Computed values

Compound  Symmetry  Case  Theory  Result  measured
AlB2-type VB2  -  +1.5% uniaxial strain parallel to [11-20]  r2SCAN  DOS near EF (about ±0.2 eV) 0.383 states/eV per atom; Fermi velocity averaged over the Fermi surface 5.077 10⁵ m/s; intraband plasma frequency ωp (isotropic average) 6.141 eV; bulk resistivity × MFP, directional mean 7.236 10⁻¹⁶ Ω m²; strain energy 3.536 meV atom⁻¹; stress along the uniaxial loading direction (positive for tension) 9.671 GPa  -
Zr2HfCN2  P-3m1  -  r2SCAN  DOS near EF (about ±0.2 eV) 0.270 states/eV per atom; intraband plasma frequency ωp (isotropic average) 6.436 eV; intraband plasma energy for polarisation parallel to the basal plane 6.786 eV; intraband plasma frequency ωp (E ∥ c) 5.672 eV; bulk resistivity × MFP, directional mean 10.17 10⁻¹⁶ Ω m²; basal-plane resistivity scaling figure of merit (ρ0λ) 9.237 10⁻¹⁶ Ω m²  -
MoB  No. 187  -  r2SCAN  DOS near EF (about ±0.2 eV) 0.878 states/eV per atom; Fermi velocity averaged over the Fermi surface 4.230 10⁵ m/s; intraband plasma frequency ωp (isotropic average) 6.909 eV; intraband plasma energy for polarisation parallel to the basal plane 6.331 eV; intraband plasma frequency ωp (E ∥ c) 7.940 eV; bulk resistivity × MFP, directional mean 5.441 10⁻¹⁶ Ω m²  -
WMoN2  No. 187  -  r²SCAN+SOC  DOS near EF (about ±0.2 eV) 0.421 states/eV per atom  -
B2 TiOs  No. 221  -  PBE  DOS near EF (about ±0.2 eV) 0.193 states/eV per atom; Fermi velocity averaged over the Fermi surface 7.428 10⁵ m/s  -
Nb2CN  P3m1  -  PW91  DOS near EF (about ±0.2 eV) 0.702 states/eV per atom; Fermi velocity averaged over the Fermi surface 3.651 10⁵ m/s  -
RuIrAgTi  P3m1  -  r2SCAN  DOS near EF (about ±0.2 eV) 1.327 states/eV per atom; Fermi velocity averaged over the Fermi surface 2.508 10⁵ m/s; intraband plasma frequency ωp (isotropic average) 4.324 eV; intraband plasma energy for polarisation parallel to the basal plane 4.754 eV; intraband plasma frequency ωp (E ∥ c) 3.298 eV; bulk resistivity × MFP, directional mean 7.983 10⁻¹⁶ Ω m²  -
Ta2GeSi3  No. 99  using the W2GeSi3 cell parameters  PBEsol  DOS near EF (about ±0.2 eV) 0.260 states/eV per atom; intraband plasma frequency ωp (isotropic average) 5.741 eV; intraband plasma energy for polarisation parallel to the basal plane 6.055 eV; intraband plasma frequency ωp (E ∥ c) 5.055 eV; bulk resistivity × MFP, directional mean 12.49 10⁻¹⁶ Ω m²; basal-plane resistivity scaling figure of merit (ρ0λ) 11.55 10⁻¹⁶ Ω m²  -
Ga2Cu  No. 164  using the Al2Cu cell parameters  SCAN  DOS near EF (about ±0.2 eV) 0.263 states/eV per atom; Fermi velocity averaged over the Fermi surface 11.02 10⁵ m/s  -
BeSnS2  No. 156  using the BeZnS2 cell parameters  PBEsol  DOS near EF (about ±0.2 eV) 0.301 states/eV per atom  -
alpha-Sn  Fd-3m  +1.5% biaxial strain in the (110) plane  MS2  DOS near EF (about ±0.2 eV) 0.058 states/eV per atom  -
Cu  No. 225  at 3 gigapascals  PW91  DOS near EF (about ±0.2 eV) 0.299 states/eV per atom; Fermi velocity averaged over the Fermi surface 11.03 10⁵ m/s; intraband plasma frequency ωp (isotropic average) 9.026 eV; bulk resistivity × MFP, directional mean 6.695 10⁻¹⁶ Ω m²  Cu (Fm-3m) at ambient pressure: plasma energy 9.3 eV (optical constants)
fluorite-type LaH2  No. 225  -  r2SCAN  DOS near EF (about ±0.2 eV) 0.304 states/eV per atom; Fermi velocity averaged over the Fermi surface 5.342 10⁵ m/s; intraband plasma frequency ωp (isotropic average) 3.970 eV; bulk resistivity × MFP, directional mean 17.36 10⁻¹⁶ Ω m²  LaH2 (Fm-3m): plasma energy 3.88 eV (film, ellipsometry)
ε-HfH2  I4/mmm  +1.6% biaxial strain in the (001) plane  PBEsol  DOS near EF (about ±0.2 eV) 0.148 states/eV per atom; intraband plasma frequency ωp (isotropic average) 4.072 eV; intraband plasma energy for polarisation parallel to the basal plane 4.035 eV; intraband plasma frequency ωp (E ∥ c) 4.144 eV; bulk resistivity × MFP, directional mean 19.54 10⁻¹⁶ Ω m²; basal-plane resistivity scaling figure of merit (ρ0λ) 20.04 10⁻¹⁶ Ω m²  -
hcp Hf  -  biaxial ε∥ = +1%, (0001) plane  PBE  DOS near EF (about ±0.2 eV) 0.766 states/eV per atom; Fermi velocity averaged over the Fermi surface 4.092 10⁵ m/s; strain energy 2.862 meV atom⁻¹; mean biaxial stress (tension positive) 2.025 GPa  -
W3Cu  Pm-3m  -  r2SCAN  DOS near EF (about ±0.2 eV) 0.483 states/eV per atom; Fermi velocity averaged over the Fermi surface 6.729 10⁵ m/s; intraband plasma frequency ωp (isotropic average) 6.518 eV; bulk resistivity × MFP, directional mean 8.618 10⁻¹⁶ Ω m²  -